Calculated properties

| Crystal | Symmetry | Case | Method | Remark | Result | experimental value |
|---|---|---|---|---|---|---|
| Hf3Zr2TiN6 | C2/m, monoclinic | uniaxial [001] strain of +3.6%, laterally clamped | PBEsol | - | density of electronic states g(E) within roughly 0.4 eV on either side of the Fermi level 0.337 states/eV per atom; E(ε) − E(0) 19.32 meV/atom; uniaxial stress (tension positive) 15.30 GPa | - |
| SnGe3Te4 | Cm, monoclinic | biaxial ε∥ = -1.2%, (001) plane | PBEsol | doubtful: the gap is so narrow that the bands may be inverted | conduction-band effective mass 0.11 m_0 | - |
| TaS2 | - | sheet | PBE | - | E_vac − EF 5.94 eV | - |
| CsPbI2Br perovskite | P4/mmm | - | PET-MAD-S 1.6 (machine-learned potential) | - | volume per atom 47.8 Å3/atom | CsPbI2Br (P21/m): volume = 48.16 Å³/atom (295 K, diffraction) |
| HfSn3S6Se2 | Cm, monoclinic | - | MACE-MPA-0 (machine-learned potential) | - | Hill shear modulus 20.58 GPa; isotropic Young's modulus in the Voigt–Reuss–Hill (VRH) scheme 51.25 GPa | - |
| BiNbAs2Cl2 | P-6m2, hexagonal | - | optB88-vdW | - | density of electronic states g(E) within roughly 0.2 eV on either side of the Fermi level 0.590 states/eV per atom | - |
| Nb6BiSb | Pm-3, cubic | shear strain of +3% between the [001] and [110] directions | r²SCAN | - | mean nearest-neighbor separation 2.707 Å; shortest Nb–neighbor distance in the first coordination shell 2.623 Å; distance from niobium to the furthest atom in its first coordination sphere 3.321 Å | - |
| In5P3As2 | R3m, rhombohedral | biaxial ε∥ = +1.2%, (0001) plane | PET-OMat-S (machine-learned potential) | - | E(ε) − E(0) 2.781 meV/atom; direction-averaged in-plane stress σip (positive for tension) 1.336 GPa | - |
| PbCdSSe | P4/mmm, tetragonal | - | r²SCAN | - | heat of formation -0.61 eV/atom | - |
| SnGeO4 | Cmmm, orthorhombic | biaxial ε∥ = +1%, (001) plane | CHGNet 0.3.0 (machine-learned potential) | without LO-TO splitting | highest optical phonon frequency at Γ 703 1/cm | - |
| RbCd4P3 | R-3m, rhombohedral | constrained to the KCd4P3 lattice | PBEsol | without LO-TO splitting | highest optical phonon frequency at Γ 281 1/cm | - |
| In4PAs3 | Cmm2, orthorhombic | biaxial ε∥ = +3.6%, (100) plane | GFN1-xTB (tight binding) | - | volume per atom 28.7 Å3/atom | - |